Calculated properties

We ran PET-MAD-S 1.6+D3(BJ) (machine-learned potential) on rhombohedral ordered In0.5AlGa0.5S3 [R3] and found that its average volume per atom is 18.4 Å³ per atom. We ran DFT (LDA) on SnSi2O6 [C2] (+2% uniaxial strain along [100]) and found that its average volume per atom is 13.5 Å³ per atom. We ran PET-OMat-S (machine-learned potential) on calcite-type VBO3 and found that its average volume per atom is 9.4 Å³ per atom. As measured, it has a volume of 8.64 Å³/atom (diffraction). We ran DFT-PBEsol on Pd6GaAl [P4/mmm] (at 1.5 GPa) and found that its average volume per atom is 14.2 Å³ per atom.